Compound	Space group	measured	Method	K_0 [GPa]
body-centered cubic vanadium metal	-	bulk modulus = 161.9 GPa (isothermal)	OFR2	197
zinc-blende cadmium monosulfide	-	CdS (P63mc): bulk modulus = 64.3 GPa	vdW-DF3-opt2	58
α-hexaboron monoxide	-	bulk modulus = 223 GPa (ceramic, 298 K, with <1% boron, extrapolated to zero porosity)	DFT (r2SCAN)	235
dysprosium orthovanadate	I4₁/amd, #141	bulk modulus = 140 GPa (from the elastic constants)	DFT-LDA	157
MnP-type cobalt monophosphide	-	-	PBE+D3	216
CuMnO2	C2/m	bulk modulus = 116 GPa (monoclinic distorted delafossite, powder, synchrotron XRD in diamond anvil cell)	DFT (PBE)	103
orthorhombic caesium lead bromide	Pnma, #62	bulk modulus = 17.5 GPa (orthorhombic perovskite, 300 K, high-pressure synchrotron powder XRD)	DFT (PBEsol)	19
titanium aluminium carbide 312 MAX phase	-	bulk modulus = 156 GPa (MAX phase)	PET-OMat, Reuss's bound at 300 K, on a structure that the potential relaxed and DFT didn't	147